Simulation summary

| Formula | Space group | System | observed | Functional | Calculated E_gap [eV] |
|---|---|---|---|---|---|
| HgAg₂SiSe₄ | I4̄2m | - | - | HSE06+D3 | 1.03 |
| Bi₅Sr₈I | I4̄ | - | - | G0W0 with spin-orbit coupling | 0.99 |
| Mg31NbC48 | Cm | - | - | r2SCANh | 1.17 |
| CdGa2SnN4 | I-42m | - | - | G0W0 with spin-orbit coupling | 1.34 |
| Sc4ZrNi2Bi | I4/mcm | - | - | r2SCAN | 0.00 |
| Mo₂Th₂C₃ | C2/m | - | - | r2SCAN | 0.00 |
| Te₃SeO₈ | P1̄ | - | - | HSE06 | 3.95 |
| ordered Hg₀.₂Cd₀.₈S | I4̄ | - | - | r2SCAN+rVV10 | 1.14 |
| ZnMg₂Te₃ | Cc | start: r²SCAN | - | GW (G₀W₀@r2SCAN) | 3.51 |
| TiSn2O4 | P42/mbc | - | optical gap = 1.5 eV (roughly, the onset of the photovoltage, at an unstated temperature, by surface photovoltage spectroscopy, on a powder) | HSE06 | 1.96 |
| Nb₂BN | Cmcm | - | - | HSE06 | 0.00 |
| SnInCl₃ | R3̄ | - | - | vdW-DF-cx | 2.66 |